Calculated properties

cubic AlMnNiRu (F-43m), uniaxially strained by +1.5% along [001] by SCAN+rVV10 → net magnetic moment 1.01 μB/atom
VTi2S3Se3 (P3m1) by TASK → net magnetic moment 0.12 μB/atom
tetragonal As2Mn2Sr (I4/mmm), at 0.5 GPa by PBEsol+SOC → net magnetic moment 0.00 μB/atom
full-Heusler Fe2MnSi, uniaxially strained by -1.5% along [001] by DFT-r2SCAN → net magnetic moment 0.75 μB/atom; vs experiment: unstrained Fe2MnSi (Fm-3m): saturation moment per atom 0.575 μB (saturation magnetization)
monoclinic MnNbO7Sc2 (Cm) by HLE17 → net magnetic moment 0.36 μB/atom
tetragonal CuFeN (P4/nmm), at 4 GPa by TPSS → net magnetic moment 0.89 μB/atom
monoclinic Ca5O6V (C2/m), uniaxially strained by +2% along [010] by DFT-PBEsol (remark: not the ground state) → net magnetic moment 0.25 μB/atom
tetragonal GdSSn (P4/nmm) by DFT-PBEsol → net magnetic moment 2.34 μB/atom
monoclinic NbO7Sc2V (Cm) by DFT (LDA) → net magnetic moment 0.18 μB/atom
B19 AuTi, +1% (001) biaxial strain by rVV10 → net magnetic moment 0.45 μB/atom
tetragonal GdOSe2Te (P4/nmm), [100]–[001] shear strain: +1.2% by DFT-HSE06 → net magnetic moment 1.40 μB/atom
cubic NiPt7 (Fm-3m), -1% (001) biaxial strain by r2SCAN+rVV10 (remark: doubtful) → net magnetic moment 0.39 μB/atom
monoclinic Sb4V (C2/c) by HISS (remark: doubtful: it relaxed to a cell whose proportions differ from the given one's by over 8%) → net magnetic moment 0.60 μB/atom
rhombohedral F6NiRh (R-3), +2.4% (0001) biaxial strain by DFT (LDA) → net magnetic moment 0.37 μB/atom
rhombohedral Mo2O6TiV (R3), +1.2% (0001) biaxial strain by DFT-r2SCAN (remark: doubtful) → net magnetic moment 0.10 μB/atom
NaRuF6 (P312) by DFT-HSE06 → net magnetic moment 0.38 μB/atom